Computed values

Task: estimate the LDA result for NaRhSe2 (R-3m) (remark: doubtful: it includes the strain energy of another functional's geometry).
Answer: formation energy -0.68 eV per atom

Task: estimate the r2SCAN result for the (010) facet of strontium orthogermanate (Sr2GeO4) (Fddd) (5.2 Å slab).
Answer: calculated band gap 3.35 eV

Q: What does r2SCAN give for a (100) slab of K2CdSiTe4 (around 13 Å in thickness, indices relative to the ordered structure's axes, outermost Te exchanged for Se)?
A: The ionization energy is 5.47 eV.

Task: estimate the HISS+SOC result for the (001) surface of VIr2Al8 (Immm) (16.6 Å film).
Answer: calculated band gap 0.00 eV

Task: estimate the r²SCAN+rVV10 result for the (11-20) facet of 3R-calcium digermanide (R-3m) (9.9 Å slab).
Answer: density of states within about 0.2 eV of the Fermi level 0.519 states/eV per atom

Task: estimate the revTPSS result for a neutral missing germanium atom (VGe) (site 2 of 2) in SnGe2Si3N8 (Pm) (periodic cell with 28 atoms).
Answer: net spin moment of the cell 4 μB and largest spin moment on one atom 0.887 μB

Q: What does PBEsol+DMFT give for ZrNbFe2P2 (Pmn21)?
A: The calculated band gap is 0.00 eV.

Task: estimate the LDA result for gallium-site germanium (GeGa) in Zr6CuGa2 (P31m) (1-in-12 replacement) (remark: doubtful: it includes the strain energy of another functional's geometry).
Answer: substitution energy -0.71 eV

Task: estimate the r²SCAN+D3(BJ)-ATM result for a neutral missing strontium atom (VSr) in Sr2Zn3Ga5 (P-4m2) (periodic cell with 30 atoms).
Answer: density of states within about 0.4 eV of the Fermi level 0.344 states/eV per atom

Task: estimate the HSE06 result for Ba2Sr3InGa5 (P-6m2).
Answer: density of states within about 0.4 eV of the Fermi level 0.526 states/eV per atom

Q: What does rev-vdW-DF2 give for SrCa3Pt (Pm-3m)?
A: The density of states within about 0.4 eV of the Fermi level is 0.632 states/eV per atom, the shear modulus (Hill average) is 16.48 GPa, the Young's modulus (Hill average) is 41.43 GPa, the elastic constant C11 is 60.68 GPa, the elastic constant C12 is 12.23 GPa and the elastic constant C44 is 12.68 GPa.

Q: What does HSE06+D3(BJ) give for silicon(IV) selenide (SiSe2) (P21/c)?
A: The formation energy is -0.50 eV per atom.
In the lab, SiSe2 (Ibam) shows a formation enthalpy of -180 kJ/mol (298 K, thermochemical tables).